DFT results

rhombohedral GaNiMgSr (space group No. 160); r²SCAN+SOC; D(E) averaged from about 0.2 eV below to about 0.2 eV above E_F: 0.511 states/eV per atom; mean carrier speed at the Fermi energy: 5.312 10⁵ m/s
monoclinic TiNbCN (space group No. 10); PBEsol; D(E) averaged from about 0.2 eV below to about 0.2 eV above E_F: 0.340 states/eV per atom; Hill shear modulus: 199.5 GPa; VRH Young's modulus: 491.4 GPa; VRH Poisson's ratio: 0.231; longitudinal sound velocity v_l (polycrystalline): 9.160 km/s; polycrystalline shear wave velocity: 5.415 km/s; vs experiment: TiNbCN (alloy, Fm-3m): Young's modulus = 460 GPa (sound velocity), Poisson's ratio = 0.22 (sound velocity)
tetragonal Zr₃Y (space group No. 123); AM05; D(E) averaged from about 0.2 eV below to about 0.2 eV above E_F: 1.532 states/eV per atom; mean carrier speed at the Fermi energy: 2.686 10⁵ m/s
AgYAl4 (space group Immm), on the lattice of MgYAl4; HSEsol+SOC; D(E) averaged from about 0.2 eV below to about 0.2 eV above E_F: 0.365 states/eV per atom
NiAs-type TiSe (space group P63/mmc), -2% biaxial strain in the (11-20) plane; r2SCAN; D(E) averaged from about 0.2 eV below to about 0.2 eV above E_F: 0.627 states/eV per atom; energy difference ΔE with respect to the unstrained lattice: 8.941 meV/atom; direction-averaged in-plane stress σ_ip (positive for tension): -4.325 GPa
tetragonal CuMoCo (space group No. 129); r2SCAN; D(E) averaged from about 0.2 eV below to about 0.2 eV above E_F: 0.702 states/eV per atom
tetragonal AuTi₃ (space group No. 123); LDA; D(E) averaged from about 0.2 eV below to about 0.2 eV above E_F: 1.045 states/eV per atom; mean carrier speed at the Fermi energy: 2.014 10⁵ m/s
rhombohedral Ga₄PSb₃ (space group No. 160); EV93; D(E) averaged from about 0.2 eV below to about 0.2 eV above E_F: 0.032 states/eV per atom
monoclinic MoAs₂ (space group No. 12), 20 GPa; LDA; D(E) averaged from about 0.2 eV below to about 0.2 eV above E_F: 0.290 states/eV per atom
rhombohedral SnAu₃Sr₂ (space group No. 166); HSE06; D(E) averaged from about 0.2 eV below to about 0.2 eV above E_F: 0.364 states/eV per atom
Cu3Au-type SnPt₃, (111)-plane biaxial strain: -0.5%; HISS+SOC; D(E) averaged from about 0.2 eV below to about 0.2 eV above E_F: 0.258 states/eV per atom; mean carrier speed at the Fermi energy: 2.914 10⁵ m/s; energy difference ΔE with respect to the unstrained lattice: 0.894 meV/atom; direction-averaged in-plane stress σ_ip (positive for tension): -1.781 GPa
cubic Zn₄OTe₃ (space group No. 215), (001)-plane biaxial strain: -1.5%; PBEsol (remark: doubtful); D(E) averaged from about 0.2 eV below to about 0.2 eV above E_F: 0.209 states/eV per atom
trigonal VWTiC₃ (space group No. 156), (10-10)-plane biaxial strain: +1%; HSE12s; D(E) averaged from about 0.2 eV below to about 0.2 eV above E_F: 0.358 states/eV per atom; energy difference ΔE with respect to the unstrained lattice: 4.236 meV/atom; direction-averaged in-plane stress σ_ip (positive for tension): 7.061 GPa
hexagonal In₃PdIrTi₃ (space group No. 174); PBEsol; D(E) averaged from about 0.2 eV below to about 0.2 eV above E_F: 0.784 states/eV per atom; Hill shear modulus: 63.09 GPa; VRH Young's modulus: 163.5 GPa; elastic tensor component C11: 218.2 GPa; elastic tensor component C12: 100.9 GPa; elastic tensor component C13: 91.68 GPa
trigonal NbTaHf₂N₄ (space group No. 156); r²SCAN+rVV10; D(E) averaged from about 0.2 eV below to about 0.2 eV above E_F: 0.222 states/eV per atom
orthorhombic Ni₃S (space group No. 63), +4.5% biaxial strain in (001), no Poisson relaxation; OFR2; D(E) averaged from about 0.2 eV below to about 0.2 eV above E_F: 1.159 states/eV per atom
In8SnPb (space group C2/m), -2.4% biaxial strain in the (010) plane, other dimensions held; r²SCAN+SOC; D(E) averaged from about 0.2 eV below to about 0.2 eV above E_F: 0.410 states/eV per atom
tetragonal CoFeSrSi₂ (space group No. 119); WC; D(E) averaged from about 0.2 eV below to about 0.2 eV above E_F: 0.592 states/eV per atom
tetragonal AuNb₂ (space group No. 140); mTASK; D(E) averaged from about 0.2 eV below to about 0.2 eV above E_F: 0.803 states/eV per atom
tetragonal AuRh (space group No. 141); HSE06; D(E) averaged from about 0.2 eV below to about 0.2 eV above E_F: 0.476 states/eV per atom; DOS spin polarization near E_F: -52.16 %; maximum local spin moment: 1.218 μB
tetragonal GaNiIr₂ (space group No. 123); PBEsol+SOC; D(E) averaged from about 0.2 eV below to about 0.2 eV above E_F: 0.764 states/eV per atom
hexagonal AlNbZrC (space group No. 187); LDA+SOC; D(E) averaged from about 0.2 eV below to about 0.2 eV above E_F: 0.381 states/eV per atom
tetragonal CuCo₂Ta (space group No. 123); LDA; D(E) averaged from about 0.2 eV below to about 0.2 eV above E_F: 0.161 states/eV per atom; mean carrier speed at the Fermi energy: 4.338 10⁵ m/s
rhombohedral GaVO₂ (space group No. 166); rMS-RPBEl (remark: doubtful: the cells may be in different spin or electronic states, so their differences needn't come from the stated change); D(E) averaged from about 0.2 eV below to about 0.2 eV above E_F: 0.709 states/eV per atom; mean carrier speed at the Fermi energy: 3.070 10⁵ m/s
Fe2Co3Ge (space group P-3m1), -3% uniaxial strain along [0001]; PBEsol+SOC; D(E) averaged from about 0.2 eV below to about 0.2 eV above E_F: 0.865 states/eV per atom; maximum local spin moment: 2.773 μB; largest single-atom μ_orb (magnitude): 0.063 μB
tetragonal Al₄BaGeSi₂ (space group No. 123); r2SCAN; D(E) averaged from about 0.2 eV below to about 0.2 eV above E_F: 0.409 states/eV per atom
orthorhombic MoTaAs₂ (space group No. 44), (100)-plane biaxial strain: -1%; LDA; D(E) averaged from about 0.2 eV below to about 0.2 eV above E_F: 0.356 states/eV per atom; mean carrier speed at the Fermi energy: 4.813 10⁵ m/s; energy difference ΔE with respect to the unstrained lattice: 3.225 meV/atom; direction-averaged in-plane stress σ_ip (positive for tension): -3.154 GPa
orthorhombic AgLa (space group No. 63); AM05; D(E) averaged from about 0.2 eV below to about 0.2 eV above E_F: 1.054 states/eV per atom; mean carrier speed at the Fermi energy: 2.594 10⁵ m/s
BaLaNb2O6 (space group P4/mmm); r2SCAN; D(E) averaged from about 0.2 eV below to about 0.2 eV above E_F: 0.363 states/eV per atom
orthorhombic Zn₂Pt₂IrNiTa₂ (space group No. 21), (001)-plane biaxial strain: -1.6%; SOGGA; D(E) averaged from about 0.2 eV below to about 0.2 eV above E_F: 0.586 states/eV per atom; energy difference ΔE with respect to the unstrained lattice: 10.64 meV/atom; direction-averaged in-plane stress σ_ip (positive for tension): -7.394 GPa
tetragonal CoLaSi₃ (space group No. 107); HSE06; D(E) averaged from about 0.2 eV below to about 0.2 eV above E_F: 0.279 states/eV per atom
hexagonal CrN (space group No. 187), keeping the MoN lattice; MS-B86bl; D(E) averaged from about 0.2 eV below to about 0.2 eV above E_F: 0.838 states/eV per atom; mean carrier speed at the Fermi energy: 2.095 10⁵ m/s; DOS spin polarization near E_F: 87.84 %; maximum local spin moment: 1.243 μB; vs experiment: unstrained CrN (orthorhombic antiferromagnetic, Pnma): ordered moment = 2.36 μB (for Cr, neutron diffraction)